* monoclinic Fe5 Hf6 Ni1 (space group C2/m), Os replacing Fe (Os_Fe) (site 2 of 3), 1 in 10: r2SCAN density of states within about 0.4 eV of the Fermi level 0.564 states/eV per atom
* hexagonal B6 Nb1 Sc2 (space group P6/mmm), neutral Nb-on-Sc antisite defect (Nb_Sc), 27-atom cell, from the pure elements: PET-MAD-S 1.6 (machine-learned potential) formation energy 0.37 eV
* orthorhombic K1 Ni2 P2 Sb2 (space group Immm), (1 0 0) surface plane, 6.3 Å film: LDA (remark: doubtful: it includes the strain energy of another functional's geometry) surface energy 0.89 J/m2
* Sn2S3, sheet: PBEsol ionization energy 5.54 eV
* tetragonal Hf4 Pd1 Pt1 (space group P4/mmm): optB88-vdW density of states within about 0.4 eV of the Fermi level 0.605 states/eV per atom
* trigonal Ba1 Nb1 O8 P2 (space group P-3m1), Si replacing P (Si_P), 16.7% Si: r2SCAN lattice constant a 5.254 Å, lattice constant c 7.448 Å, mean distance from the doped site to its 4 nearest neighbours 1.618 Å, change in volume per atom 0.440 %
* tetragonal ordered CaZn2In0.5Ga1.5 (space group P-4m2): PBEsol density of states within about 0.4 eV of the Fermi level 0.337 states/eV per atom
* rhombohedral Fe1 La1 O3 (space group R-3c), (11-20) surface plane, 10.9 Å film: r2SCAN (remark: doubtful: it includes the strain energy of another functional's geometry) surface energy 0.92 J/m2
* Ni2Ag2In5Bi (space group P3m1), (11-20) surface, 9.0 Å film: HISS theoretical band gap 0.00 eV
* cubic Pt1 Ti3 (space group Pm-3n), W replacing Pt (W_Pt), 1 in 8: PBEsol substitution energy 3.00 eV
* monoclinic Au2 La2 Ni1 (space group C2/m), (0 1 0) surface plane, 8.0 Å film: WC density of states within about 0.2 eV of the Fermi level 0.687 states/eV per atom
* zinc-blende BP (space group F-43m), Cl substituting for P, 1 in 27: PBEsol theoretical widest gap near the Fermi level 0.380 eV, theoretical gap between filled and empty levels 0.000 eV; vs experiment: undoped BP (F-43m): band gap 2.0 eV (300 K)